Calculated properties

Calculations on conduction-band electrons in AlAgP2S6 (C2) with r2SCAN + spin-orbit coupling yield a thermoelectric power (TEP) at 300 K with doping of 1e+18 per cubic centimetre of -394 μV K⁻¹, a thermoelectric power (TEP) at 300 K with doping of 1e+19 per cubic centimetre of -205 μV K⁻¹, a thermoelectric power (TEP) at 300 K with doping of 1e+20 per cubic centimetre of -67 μV K⁻¹ and a thermoelectric power (TEP) at 300 K with doping of 1e+21 per cubic centimetre of -75 μV K⁻¹.

With r2SCAN meta-GGA, we obtain for ZrBa4O6 (R-3c) a centroid of the Ba-projected phonon DOS of 100 cm-1, a centroid of the Zr-projected phonon DOS of 218 cm-1 and a centroid of the O-projected phonon DOS of 316 cm-1.

Calculations on InMn2AgS4 (I-42m) (temperature: 300 K) with r2SCAN meta-GGA yield a wavenumber below which modes carry 50% of the heat in a polycrystal with 100 nm grains of 46 cm-1 and a wavenumber below which modes carry 90% of the heat in a polycrystal with 100 nm grains of 126 cm-1.

With r2SCAN meta-GGA, we obtain for AgYbS2 (I41/amd) a cell volume per atom of 21.0 Å³ per atom. In experiments on it, the volume is 21.16 Å³/atom (diffraction).

With r2SCAN+rVV10, we obtain for CuPS4 (C2/c) (temperature: 300 K) a third-order force as a percentage of the second-order force for classical thermal displacements of 17, a percent of heat-carrying phonon scattering due to four-phonon processes of 24 and a percentage contribution of tunneling to thermal conductivity of 8.

With r2SCAN meta-GGA, we obtain for GaZn3B6PO12 (R3m) (remark: without LO-TO splitting) a highest optical phonon frequency at Γ of 1097 cm-1.

Calculations on CuPt-ordered InGaP2 (R3m) with HSE06 + spin-orbit coupling yield an a-axis Seebeck coefficient αa (undoped, T = 900 K) of -418 μV K⁻¹ and a thermopower S (undoped, c direction, 900 K) of -460 μV K⁻¹.

With r2SCAN meta-GGA, we obtain for Co3HoB2 (P6/mmm) an average on-site force constant of Ho of 151 N/m, an average on-site force constant of Co of 225 N/m and an average on-site force constant of B of 172 N/m.

Calculations on Na3SbSe3 (P213) with r2SCAN+rVV10 yield a centroid of the Na-projected phonon DOS of 136 cm-1, a centroid of the Sb-projected phonon DOS of 122 cm-1 and a centroid of the Se-projected phonon DOS of 111 cm-1.

Calculations on BaGa(BO3)F2 (P63/m) (at 600 K) with r2SCAN meta-GGA yield a κL of 1.4 W m-1 K-1, a lattice thermal conductivity κl in the absence of isotopic disorder of 1.4 W m-1 K-1, a lattice thermal conductivity at a grain size of 100 nm of 1.2 W m-1 K-1, a phonon thermal diffusivity Dph of 0.46 mm²/s, a volumetric heat capacity at constant volume of 2.96 MJ/(m³ K) and a heat-capacity-weighted anharmonic phonon linewidth as a percentage of frequency of 6.7.

Calculations on elpasolite-type N2H8NaAlF6 with r2SCAN meta-GGA yield an energy above the convex hull of 0.0 meV atom⁻¹, an E_coh of 3.97 eV/atom and a crystal density of 2.27 g cm⁻³.

Calculations on lanthanum dititanate (P21) with r2SCAN meta-GGA yield a Fröhlich coupling constant α for electrons of 4.02, a conduction-band polaron binding energy of 277 meV and an average LO phonon energy of 67 meV.